Task: estimate the PBEsol result for MnNi6Co (Amm2).
Answer: volume 10.6 Å3/atom

Task: estimate the LDA result for ordered Mo₀.₅W₀.₅SSe₀.₇₅Te₀.₂₅ (Pm, monoclinic) (2/2 superlattice).
Answer: computed Eg 0.53 eV

Q: What does PBE give for CoNiSSe (P3m1, trigonal) (3/3 superlattice)?
A: The magnetic moment is 0.08 Bohr magnetons per atom.

Q: What does PBE give for ordered InAs₀.₅Sb₀.₅ (P-4m2, tetragonal)?
A: The computed Eg is 0.00 eV.
In experiments on InAs0.5Sb0.5 (alloy, zinc blende, F-43m), the band gap is 0.11 eV (film, 5 K, magneto-infrared transmission).

Q: What does HSE03 give for ZnHgS2 (P3m1)?
A: The computed Eg is 1.30 eV.

Q: What does revPBE give for ordered Ba₀.₅Sr₀.₅TiO₃ (Pmma, orthorhombic) (2/2 superlattice) (remark: doubtful)?
A: The mh* (harmonic average over directions) is 1.161 m_e.

Q: What does PBE give for ordered Ga₀.₅Al₀.₅P (P-4m2, tetragonal)?
A: The unit-cell edge length a is 3.895 Å, the lattice parameter c is 5.500 Å, the density is 3.157 g/cm³, the mean nearest-neighbour distance is 2.382 Å and the average distance d_avg from Al to the 4 nearest atoms is 2.380 Å.

Q: What does PBEsol give for C₂HfMoN₂Zr₂ (Cm, monoclinic) (1/1 superlattice)?
A: The electronic density of states near the Fermi level (within about 0.4 eV) is 0.457 states/eV per atom.

Q: What does PBE+D3 give for a two-dimensional crystal of BiSSbTe₂ (bilayer, parallel stacking, Te over Sb) (remark: doubtful)?
A: The conduction band minimum below the vacuum level is 4.32 eV.

Task: estimate the PBEsol result for CdPbSSe (R3m, rhombohedral).
Answer: CBM effective mass 0.21 m_e

Q: What does SevenNet-0 (machine-learned potential) give for CoCu₄NiSn₂ (C2/m, monoclinic) (2/2 superlattice)?
A: The volume is 13.8 Å3/atom.

Task: estimate the SevenNet-l3i5+D3(BJ) (machine-learned potential) result for AgF₈RbY₂ (P2₁/m, monoclinic) (2/2 superlattice).
Answer: VRH shear modulus G 22.29 GPa and Hill Young's modulus EH 59.52 GPa

Task: estimate the PBE0@PBE result for Al₃As₂Ga₃P₄ (Cm, monoclinic) (1/1 superlattice).
Answer: computed Eg 2.66 eV

Task: estimate the r²SCAN+D3(BJ) result for a sheet of TaS2 (two layers, parallel, S over a deeper S).
Answer: work function Φ 5.12 eV

Q: What does HSE06 give for a two-dimensional crystal of PtSe₂?
A: The computed Eg is 1.91 eV.

Task: estimate the PET-OMat-S+D3(BJ) (machine-learned potential) result for CuAu-ordered Ga2AsP (P-4m2) (1 + 1 superlattice).
Answer: θD from elastic constants 362.8 K

Task: estimate the PBE result for AlILiP (P6₃mc, hexagonal) (remark: doubtful: it includes the strain energy of another functional's geometry).
Answer: formation energy -0.17 eV atom⁻¹

Q: What does r²SCAN+rVV10 give for a two-dimensional crystal of Bi₂GeSeTe₃ (remark: doubtful: it includes the strain energy of another functional's geometry)?
A: The formation energy is -0.13 eV atom⁻¹.

Task: estimate the PBEsol result for cubic Br₃CsPb.
Answer: density 4.778 g/cm³, mean nearest-neighbour distance 3.174 Å, unit-cell edge length a 5.863 Å and average distance d_avg from Br to the 2 nearest atoms 2.931 Å
In the lab, Br3CsPb (Pm-3m) shows a = 5.874 Å (perovskite, high-temperature form). In the lab, Br3CsPb (orthorhombic, Pnma) shows a density of 4.86 g/cm³.

Task: estimate the HSE06@PBE result for a two-dimensional crystal of Bi₂Se₂Te (bilayer, one layer rotated by 180°, Se directly above Se).
Answer: ionization potential 5.98 eV

Q: What does MACE-MPA-0 (machine-learned potential) give for CoNiGe4 (R-3m)?
A: The C44 is 43.81 GPa, the highest phonon frequency at q = 0 for the cell used in the calculation is 211.9 1/cm, the Poisson's ratio (Voigt–Reuss–Hill average) is 0.352, the polycrystalline longitudinal sound velocity is 4.953 km/s, the isotropic aggregate VS is 2.370 km/s and the θD from elastic constants is 318.0 K.

Q: What does revPBE give for AsW (P6₃mc, hexagonal)?
A: The electronic density of states near the Fermi level (within about 0.4 eV) is 0.954 states/eV per atom.

Q: What does LDA give for a sheet of PtO2 (two layers, turned 180°, O over O)?
A: The conduction band minimum below the vacuum level is 5.47 eV.

Task: estimate the PBEsol result for Ba2F2BrCl (P21/m) (2 + 2 superlattice).
Answer: θD from elastic constants 230.6 K

Q: What does revTPSS give for CoFeNiPd (Pmmm, orthorhombic)?
A: The electronic density of states near the Fermi level (within about 0.4 eV) is 0.646 states/eV per atom, the degree of spin polarisation around EF is -52.06 % and the largest atomic spin magnetic moment is 2.913 μB.

Task: estimate the PBEsol result for C₂FeMnO₆ (R-3, rhombohedral) (1/1 superlattice) (remark: not the ground state).
Answer: isotropic aggregate VS 2.673 km/s and θD from elastic constants 420.9 K

Q: What does PBE give for GaN₃Sc₂ (Immm, orthorhombic)?
A: The unit-cell edge length a is 3.143 Å, the unit cell dimension b is 4.515 Å, the lattice parameter c is 9.324 Å, the density is 5.061 g/cm³, the mean nearest-neighbour distance is 2.193 Å and the average distance d_avg from Ga to the 6 nearest atoms is 2.207 Å.

Task: estimate the PBEsol result for a two-dimensional crystal of STaTe (bilayer, parallel stacking, S over S).
Answer: electronic density of states near the Fermi level (within about 0.2 eV) 0.709 states/eV per atom

Task: estimate the PBE0@PBE result for CdHg₂S₃Se₃Zn₃ (Cm, monoclinic) (1/1 superlattice).
Answer: computed Eg 1.61 eV

Task: estimate the r²SCAN result for PdPtSe₂Te₂ (P2/m, monoclinic) (1/1 superlattice).
Answer: electronic density of states near the Fermi level (within about 0.4 eV) 0.381 states/eV per atom

Task: estimate the GFN1-xTB (tight binding) result for ordered Ta₀.₅Nb₀.₅MoS₄ (Pm, monoclinic) (1/1 superlattice).
Answer: electronic density of states near the Fermi level (within about 0.4 eV) 0.577 states/eV per atom, VRH shear modulus G 25.74 GPa, Hill Young's modulus EH 67.14 GPa and Poisson's ratio (Voigt–Reuss–Hill average) 0.304

Task: estimate the PBEsol result for AlInO₃ (Cm, monoclinic).
Answer: density 5.540 g/cm³, mean nearest-neighbour distance 1.900 Å, unit-cell edge length a 12.00 Å, unit cell dimension b 3.097 Å, lattice parameter c 6.396 Å and β (conventional cell) 106.8 °